Calculated properties

Within DFT-PBEsol, NiBi2SiO6 (R3) is found to have a magnetic moment per atom of 0.2 μB/atom. Within PBE0, lead nickel tungstate (Pb$_2$NiWO$_6$) (Fm$\bar{3}$m) is found to have a magnetic moment per atom of 0.2 μB/atom. Co$_3$Rh$_3$Ru$_2$ (P3m1) (biaxially strained by +3% in the (0001) plane) was studied in DFT-r2SCAN, where its magnetic moment per atom equals 1.0 μB/atom. Within DFT (LDA), L10 FeNi (P4/mmm) (starting from the P4/mmm structure) is found to have a magnetic moment per atom of 1.5 μB/atom. In the lab, Fe0.5Ni0.5 (alloy, Fm-3m) shows a saturation moment per atom of 1.65 μB (magnetisation). nickel(II) hexafluoroantimonate (NiSb$_2$F$_{12}$) (P$\bar{1}$) was studied in DFT-HSE06, where its magnetic moment per atom equals 0.1 μB/atom. MnAs (Pnma) was studied in DFT-PBEsol, where its magnetic moment per atom equals 0.8 μB/atom. When MnAs (phase not stated) is measured, the saturation moment per atom is 1.7 μB (extrapolated to 50 at.% As and 0 K). Within DFT (LDA), Mn$_2$PCl (P3m1) is found to have a magnetic moment per atom of 0.1 μB/atom. SbVSe$_4$ (P$\bar{6}$m2) was studied in rSCAN, where its magnetic moment per atom equals 0.2 μB/atom. Co$_2$SrSi$_2$O$_7$ (Pmn2$_1$) was studied in PBE+U, where its magnetic moment per atom equals 0.0 μB/atom. Within DFT-HSE06, WVO4 (Pmma) (spins ferromagnetic) is found to have a magnetic moment per atom of 0.2 μB/atom. Within DFT-PBEsol, AgCo (R$\bar{3}$m) is found to have a magnetic moment per atom of 0.8 μB/atom. MoLiP$_2$O$_8$ (P2$_1$/c) was studied in DFT (LDA), where its magnetic moment per atom equals 0.1 μB/atom. Within DFT-PBEsol, CoPdFe$_2$ (P3m1) is found to have a magnetic moment per atom of 1.8 μB/atom. CoAl (Pm-3m) (on the lattice of IrAl) was studied in DFT-PBE, where its magnetic moment per atom equals 0.0 μB/atom. Within DFT-PBEsol, Fe2CoNi (P-6m2) (+2% biaxial strain in the (11-20) plane, other dimensions held) is found to have a magnetic moment per atom of 1.8 μB/atom. CoAgSbF$_6$ (P4$_2$nm) was studied in DFT-r2SCAN, where its magnetic moment per atom equals 0.3 μB/atom.